Computed values

Task: estimate the r²SCAN+rVV10+SOC result for IrRhZnAl [F-43m].
Answer: formation energy per atom -0.74 eV/atom

Task: estimate the SevenNet-0 (machine-learned potential) result for Sr₂CaAl [P4mm, #99] (remark: doubtful: it relaxed to a cell whose proportions differ from the given one's by over 8%).
Answer: formation energy per atom -0.06 eV/atom

Task: estimate the PET-MAD-S 1.6 (machine-learned potential) result for IrGe [P2₁3, #198].
Answer: formation energy per atom -0.16 eV/atom
In experiments on IrGe (Pnma), the formation enthalpy is -66.21 kJ/mol (direct synthesis calorimetry).

Q: What does LDA give for MoAuSe₄ [P2/m, #10] (remark: doubtful: it includes the strain energy of another functional's geometry)?
A: The formation energy per atom is -0.16 eV/atom.

Q: What does PET-MAD-S 1.6 (machine-learned potential) give for vacancy-ordered double perovskite Rb₂SnCl₆?
A: The formation energy per atom is -1.77 eV/atom.
In the lab, it shows a formation enthalpy of -1529 kJ/mol (powder, 298 K, solution calorimetry).

Q: What does MACE-MPA-0 (machine-learned potential) give for YNaSTe [R3m, #160]?
A: The formation energy per atom is -1.52 eV/atom.

Task: estimate the MACE-MPA-0 (machine-learned potential) result for Co₃Si₂ [R3̄m, #166].
Answer: formation energy per atom -0.37 eV/atom

Q: What does r2SCAN give for Hf₄AsPTe₄ [C2/m, #12] (remark: doubtful: it includes the strain energy of another functional's geometry)?
A: The formation energy per atom is -1.11 eV/atom.

Task: estimate the rVV10 result for BiIn₂ScTe₆ [Cm, #8].
Answer: formation energy per atom -0.43 eV/atom

Task: estimate the r2SCAN result for Cd2Hg3Zn3Se8 [P3m1].
Answer: formation energy per atom -0.57 eV/atom

Q: What does MACE-MPA-0 (machine-learned potential) give for TiInSeS [R3m, #160]?
A: The formation energy per atom is -0.94 eV/atom.

Q: What does RPA@r²SCAN give for ScAlB₄ [P6/mmm, #191] (superlattice with 1/1 periodicity)?
A: The formation energy per atom is -0.47 eV/atom.

Q: What does PBEsol give for Ba₃Ca₂Bi₂O₂ [P4̄m2, #115]?
A: The formation energy per atom is -1.67 eV/atom.

Q: What does HSE06 give for Sr2N2H [C2/c]?
A: The formation energy per atom is -0.47 eV/atom.

Q: What does MACE-MPA-0 (machine-learned potential) give for V₈Ir [I4/mmm, #139]?
A: The formation energy per atom is -0.22 eV/atom.

Task: estimate the WC result for Au₂InGaTe₄ [I4̄2m, #121].
Answer: formation energy per atom -0.18 eV/atom

Task: estimate the HSE06 result for Na₂LiAlI₄ [I4/mmm, #139].
Answer: formation energy per atom -1.08 eV/atom

Task: estimate the HSE06 result for YAu₂Si₂ [I4/mmm, #139].
Answer: formation energy per atom -0.61 eV/atom

Task: estimate the PBEsol+SOC result for K2H2S [C2/c].
Answer: formation energy per atom -0.66 eV/atom

Q: What does PBEsol give for LuVO₄ [P2/c, #13]?
A: The formation energy per atom is -2.97 eV/atom.

Q: What does HSE06 give for TaRhCu2 [I4/mmm] (remark: doubtful: it includes the strain energy of another functional's geometry)?
A: The formation energy per atom is -0.20 eV/atom.

Task: estimate the r2SCAN result for InAuCu₂Sn₈ [I4/mmm, #139].
Answer: formation energy per atom 0.10 eV/atom

Task: estimate the SCAN result for NbNi₂In [P4/mmm, #123].
Answer: formation energy per atom -0.15 eV/atom

Task: estimate the r2SCAN result for Ba4PbTeSe4 [I4/m].
Answer: formation energy per atom -1.98 eV/atom

Task: estimate the OFR2 result for CdPbPAs [R3m, #160].
Answer: formation energy per atom 0.03 eV/atom

Task: estimate the PET-OMAD-S (machine-learned potential) result for Mg₂AgGaTe₄ [I4̄2m, #121].
Answer: formation energy per atom -0.51 eV/atom

Task: estimate the PBEsol result for In₂Ga₂SbAs₃ [Cm, #8].
Answer: formation energy per atom -0.19 eV/atom

Task: estimate the SevenNet-l3i5+D3(BJ) (machine-learned potential) result for LiNbOsSi [F4̄3m, #216].
Answer: formation energy per atom -0.44 eV/atom

Task: estimate the HSE06 result for Na₂ZnO₂ [R3̄m, #166].
Answer: formation energy per atom -1.10 eV/atom
In the lab, Na2ZnO2 (phase not stated) shows a formation enthalpy of -1.63 eV/atom (298 K).

Task: estimate the rMS-RPBEl result for CuInW₂O₈ [C2/c, #15] (remark: doubtful: it includes the strain energy of another functional's geometry).
Answer: formation energy per atom -1.54 eV/atom

Task: estimate the PBEsol result for Ti₂Ni [I4/mmm, #139].
Answer: formation energy per atom -0.31 eV/atom
In experiments on Ti2Ni (Fd-3m), the formation enthalpy is -20 kcal/mol (298 K).

Task: estimate the HSE06 result for W2MoGeC4 [P3m1].
Answer: formation energy per atom 0.62 eV/atom